With r2SCAN+rVV10, we obtain for GeSi3C4 in Pmm2 (at a pressure of 2 GPa) a mean atomic volume of 11.1 Å^3/atom. Calculations on GaV4S8 in F-43m with r²SCAN yield an a of 9.704 Å, a calculated density of 3.852 g/cm^3 and a mean nearest-neighbor separation of 2.291 Å. Experimentally, it has a = 9.665 Å (295 K, synchrotron powder X-ray diffraction). With PET-OMAD-S (machine-learned potential), we obtain for SrLi4Se2I2 in P4/mmm (under uniaxial strain of +1% in the [110] direction) an E(ε) − E(0) of 0.334 meV/atom and a uniaxial stress (+ tensile, − compressive) of 0.414 GPa. With GGA-PBE, we obtain for lithium indium telluride in P3m1 (remark: without LO-TO splitting) an ω_max(Γ) of 352 cm-1. With revPBE, we obtain for PtNi in P4/mmm (cell parameters taken from NiFe) a net magnetization of 0.00 μ_B/atom. Experiment gives unstrained Ni0.5Pt0.5 (alloy, Fm-3m) a saturation moment per atom of 0.22 μB (average moment per atom). With GGA-PBEsol, we obtain for VGeSi in F222 (on the lattice of TiGeSi) an average DOS within approximately ±0.2 eV of the Fermi level of 0.753 states/eV per atom. Calculations on SnSi3C2Ge2 in Pm (at 10 GPa) with GGA-PBEsol yield a mean atomic volume of 14.3 Å^3/atom. With PET-OMat-S+D3(BJ) (machine-learned potential), we obtain for GaInZn3O6 in R3m a mean atomic volume of 12.1 Å^3/atom. Calculations on Fe4RbCsAs4 in Cmmm (biaxial ε_∥ = -1.2%, (100) plane) with PET-OMat-S (machine-learned potential) yield an E(ε) − E(0) of 1.474 meV/atom and a direction-averaged in-plane stress σ_ip (positive for tension) of -0.953 GPa. With PBEsol0, we obtain for Cd2SSe in P6_3mc a calculated bandgap energy of 2.05 eV. With PET-OMat-S (machine-learned potential), we obtain for GaBP2 in P3m1 a softest optical mode frequency at q = 0 (negative if unstable) of 124.8 cm-1. With GGA-PBE, we obtain for SnSiO4 in C222_1 a Θ_D (elastic) of 284.0 K. Calculations on In4Ga2P3Sb3 in P3m1 with PET-OMAD-S (machine-learned potential) yield a single-crystal elastic constant C44 of 21.82 GPa, a ν_VRH of 0.296, an empirically estimated Vickers hardness of 3.767 GPa, a polycrystalline longitudinal sound velocity of 4.044 km/s, a polycrystalline shear wave velocity of 2.178 km/s and a Θ_D (elastic) of 238.9 K. Calculations on Zr3N2 in R-3c with GGA-PBEsol yield a mean atomic volume of 14.1 Å^3/atom. With MACE-MPA-0 (machine-learned potential), we obtain for SnGeO2S2 in Cmmm (at a pressure of 8 GPa) a mean atomic volume of 14.9 Å^3/atom. With GGA-PBE, we obtain for MoWNbSi6 in Fmm2 an average DOS within approximately ±0.2 eV of the Fermi level of 0.290 states/eV per atom. With MACE-MPA-0 (machine-learned potential), we obtain for quartz (silicon dioxide) in P3_221 (under uniaxial strain of +0.75% in the [0001] direction) an E(ε) − E(0) of 0.211 meV/atom and a uniaxial stress (+ tensile, − compressive) of 0.676 GPa. With PET-OMat-S (machine-learned potential), we obtain for ZnCdTe2 in P-4m2 (biaxial ε_∥ = +2.4%, (110) plane) an E(ε) − E(0) of 5.429 meV/atom and a direction-averaged in-plane stress σ_ip (positive for tension) of 1.089 GPa. Calculations on AlSc4N5 in R-3m (under uniaxial strain of +2.4% in the [0001] direction) with PET-MAD-S 1.6 (machine-learned potential) yield an E(ε) − E(0) of 8.268 meV/atom and a uniaxial stress (+ tensile, − compressive) of 10.34 GPa. Calculations on CrMn3Mg3O8 in C2/m with PBE+U yield a mean atomic volume of 10.7 Å^3/atom. Calculations on GeSc2Te4 in I-4m2 with PET-OMat-S (machine-learned potential) (remark: without LO-TO splitting) yield an ω_max(Γ) of 217 cm-1. Calculations on HfTiNiSi2 in I-4m2 with GGA-PBEsol yield a formation energy from the elements of -0.58 eV/atom. Calculations on Pt3Co3Fe2 in P-4m2 (biaxial ε_∥ = +0.8%, (001) plane) with GGA-PBE yield an average DOS within approximately ±0.2 eV of the Fermi level of 0.794 states/eV per atom, a spin polarization near the Fermi level of -57.67 %, a maximum site-projected spin moment of 3.064 μB, an E(ε) − E(0) of 1.032 meV/atom and a direction-averaged in-plane stress σ_ip (positive for tension) of 1.985 GPa. Calculations on W2Zr3HfN6 in P-3m1 with MACE-MPA-0 (machine-learned potential) yield a formation energy from the elements of -0.94 eV/atom.